crystal; symmetry; system; method; remark; result; measured
ordered Ge0.25Si0.75; Imm2, orthorhombic; +0.5% isotropic strain within the (010) plane; Tersoff (force field); -; lowest optical phonon frequency at Γ (imaginary shown as negative) 131.6 cm-1; -
TaWSe4; C2/m; -1.5% biaxial strain in the (100) plane; optB88-vdW; -; average volume per atom 22 Å³ per atom; -
ThFe2; Fd-3m, cubic; at a pressure of 3 GPa; DFT (r2SCAN); -; calculated E_gap 0.0 eV; -
ordered Sn0.5Ge0.5O2; Pmn21, orthorhombic; -; PET-OMat-S (machine-learned potential); -; average volume per atom 11 Å³ per atom; -
HfMoS4; P-6m2, hexagonal; -; PBE+D3(BJ); -; average volume per atom 19 Å³ per atom; -
ZrSSe; -; nanosheet, in-plane ε_xx = ε_yy = -0.8%; DFT (PBEsol); -; "average nearest-neighbor distance ⟨d_NN⟩ 2.584 Å; geometric thickness (center to center of the outermost atoms) 3.053 Å; shortest bond length from Zr to its first coordination sphere 2.537 Å; largest Zr–ligand distance in the first coordination shell 2.678 Å"; -
InGa7P5As3; Cm, monoclinic; uniaxial strain ε = -1% along [010]; DFT (PBE); -; average volume per atom 22 Å³ per atom; -
MnPt; P4/mmm, tetragonal; -; LAK; doubtful: it relaxed to a cell whose proportions differ from the given one's by over 8%; "DOS near E_F (about ±0.4 eV) 0.293 states/eV per atom; largest atomic spin magnetic moment 4.126 Bohr magnetons"; ordered moment 4.3 μB (powder, for Mn, 295 K, neutron diffraction)
Ti2Fe3Ga; P63/mmc, hexagonal; -; PET-OMat-S (machine-learned potential); -; lowest optical phonon frequency at Γ (imaginary shown as negative) 87.49 cm-1; -
BAlN2; P-4m2; -; DFT (PBEsol); -; "a-axis length 2.797 Å; c 4.135 Å; mass density 3.379 g/cm3; average nearest-neighbor distance ⟨d_NN⟩ 1.693 Å; shortest bond length from B to its first coordination sphere 1.642 Å; largest B–ligand distance in the first coordination shell 1.642 Å"; -
Sc2TaNbO8; I-4, tetragonal; -2% isotropic strain within the (001) plane; DFT (r2SCAN); -; ε_⊥ (normal to the (001) plane) 1.244 %; -
natrite (Na2CO3); -; +1.5% isotropic strain within the (001) plane; DFT (PBE); -; electron effective mass m* 0.61 m_e; -
BaAlSiH; P3m1; +3% biaxial strain in the (10-10) plane, other dimensions held; PET-OMAD-S+D3(BJ) (machine-learned potential); -; lowest optical phonon frequency at Γ (imaginary shown as negative) 134.8 cm-1; -
ordered GaTe0.5S0.5; P4/mmm, tetragonal; at a pressure of 1 GPa; PET-OMat-S (machine-learned potential); -; average volume per atom 22 Å³ per atom; -
HfZr2TiN4; Pmm2, orthorhombic; Pmm2 ordering, 46% unlike pairs; DFT (PBE); -; average volume per atom 11 Å³ per atom; -
BaC8; Fddd; -; PET-OMAD-S (machine-learned potential); -; lowest optical phonon frequency at Γ (imaginary shown as negative) -214.6 cm-1; -
Be3CdO4; Pm, monoclinic; -1.5% isotropic strain within the (001) plane; DFT (PBEsol); -; "a-axis length 4.493 Å; unit cell dimension b 2.777 Å; c 5.968 Å; mass density 4.537 g/cm3; average nearest-neighbor distance ⟨d_NN⟩ 1.652 Å; shortest bond length from Cd to its first coordination sphere 2.150 Å"; -
InGaMgO4; R3m; -; DFT (PBE); -; total (electronic + ionic) dielectric constant 10; -
Pb2Si3C3Sn2; R3m, rhombohedral; -; DFT-LDA; -; formation energy per atom 0.3 eV atom⁻¹; -
Ge2Sc2Te5; P-3m1, trigonal; -; hybrid DFT (HSE06); -; calculated E_gap 1.0 eV; -
Cu2Cr3NbO8; P63mc; -; PBE+U; -; "a-axis length 6.048 Å; c 9.813 Å"; -
Sr4RuIrO8; C2/m; -; SevenNet-0 (machine-learned potential); without LO-TO splitting; ω_max(Γ) 583 cm-1; -
Fe5Co2; Fmmm, orthorhombic; +0.8% isotropic strain within the (001) plane; MACE-MPA-0 (machine-learned potential); -; "ΔE vs. the undeformed cell 1.839 meV atom⁻¹; mean in-plane stress (negative in compression) 3.088 GPa"; -
Pt2AgZn; Pmmm; -; DFT (PBEsol); -; formation energy per atom -0.2 eV atom⁻¹; -
In4AlP5; Cm; -2.25% uniaxial strain along [010]; PBEsol+D3(BJ); -; harmonic mean of the directional hole effective masses 0.192 m_e; -
Tl2MnCoBr6; P-3m1, trigonal; +1.5% isotropic strain within the (0001) plane; DFT (PBE); -; average volume per atom 32 Å³ per atom; -
cubic SrTiO3; Pm-3m; -; DFT (PBE); -; ε_∞ (isotropic average) 6.234; electronic permittivity 6.1 (refractive index squared)
NaAgNb2O6; R3, rhombohedral; -; AM05; doubtful; harmonic mean of the directional hole effective masses 2.029 m_e; -
GaAl2N3; P63mc, hexagonal; -; hybrid DFT (HSE06); -; calculated E_gap 4.3 eV; GaAl2N3 (alloy, P63mc): band gap 4.87 eV (film, optical transmittance and reflectance)
gamma-TaNO; -; uniaxial strain ε = +0.8% along [001]; DFT (PBEsol); -; average volume per atom 13 Å³ per atom; unstrained TaNO (C2/m): volume 13.51 Å³/atom (diffraction)
AgInSTe; R3m, rhombohedral; -; DFT (PBEsol); -; average volume per atom 23 Å³ per atom; -
TiO2; P42/nmc, tetragonal; fixed HfO2 cell; GW (G0W0@PBE); -; calculated E_gap 2.9 eV; TiO2 (TiO2(B)): band gap 3.0 eV (n-type)